DFT results

| formula | space group | system | expt. | method | calculated band gap [eV] |
|---|---|---|---|---|---|
| Cs3NaF4 | Pm-3m | - | - | PBE0@PBE | 7.15 |
| Mg3ZnO4 | Pm-3m | -2% equibiaxial strain in (001) | - | PBEsol+D3(BJ) | 2.46 |
| BeZnSe2 | R3m | +1.5% biaxial strain in the (0001) plane | - | PBE0@PBE | 4.08 |
| half-Heusler YNiSb | - | - | - | HSE06 | 0.48 |
| KLaO2 | R-3m | - | - | LDA | 3.60 |
| RbLiI2 | P4/mmm | - | - | HSE06@PBE | 4.08 |
| Heusler TiPd2Sn | Fm-3m | - | - | LDA | 0.00 |
| sodium chloride | - | pressurized to 2 GPa | NaCl (Fm-3m) at ambient pressure: band gap 8.5 eV | HSE06 | 6.90 |
| Al2BAs3 | P3m1 | sheared by +3.6% between the [1-100] and [0001] axes | - | PBEsol+D3(BJ) | 0.43 |
| MoIr3 | P-6m2 | - | - | PBE | 0.00 |
| AlB2N2P | I-4m2 | +2.4% biaxial (001) strain at constant perpendicular cell length | - | PBEsol | 0.98 |
| B2AsSb | R3m | +4.5% equibiaxial strain in (11-20) | - | HSE06@PBE | 0.87 |
| Al3BN2P2 | P-4m2 | +2.4% strain applied along the [001] axis | - | HSE06 | 0.86 |
| Sr2TeSe | P4/mmm | - | - | r²SCAN+D3(BJ) | 2.26 |
| La4SbP3 | Pm-3m | - | - | HSE06 | 0.19 |
| antifluorite lithium selenide | Fm-3m | +1% strain applied along the [111] axis | - | GW (G0W0 from PBE) | 4.39 |
| macedonite (lead titanate) | - | +2% equibiaxial strain in (001) | - | HSE06 | 2.88 |
| gallium arsenide | - | sheared by +2.25% between the [110] and [001] axes | unstrained GaAs (F-43m): band gap 1.43 eV (bulk) | GW (G0W0 from PBE) | 0.75 |
| BaAlGeH | P3m1 | +1% equibiaxial strain in (0001) | - | PBEsol | 0.61 |
| In4P3As | I-42m | - | - | HSEsol | 1.07 |
| zinc selenide | - | - | band gap 2.58 eV (298 K, direct) | HSE06@PBE | 2.37 |
| NiCu | R-3m | constrained to the PtCu lattice | - | LDA | 0.00 |
| LaCd2Ge2 | P-3m1 | - | - | PBEsol | 0.00 |
| GeSiO4 | I-4 | - | - | HSE06@PBE | 6.79 |
| Ru2CuNi | P3m1 | constrained to the Ru2IrNi lattice | - | r2SCAN | 0.00 |
| AgAuS | Cmcm | - | - | PBEsol0 | 1.64 |
| CdInAlO4 | R3m | - | - | LDA | 1.01 |
| BGaP2 | P-4m2 | - | - | PBEsol | 0.22 |
| NaLiN2O6 | R-3 | - | - | PBE | 3.03 |
| VNbCN | R3m | constrained to the TiNbCN lattice | - | PBE | 0.00 |
| rock-salt strontium sulfide | Fm-3m | - | band gap 4.3 eV (face-centred cubic) | LDA | 2.14 |
| sodium yttrium sulfide | R-3m | pressurized to 2 GPa | NaYS2 (R-3m): optical gap 4.01 eV (at room temperature, from photoluminescence excitation spectra, on an Eu-doped single crystal) | HSE06 | 3.14 |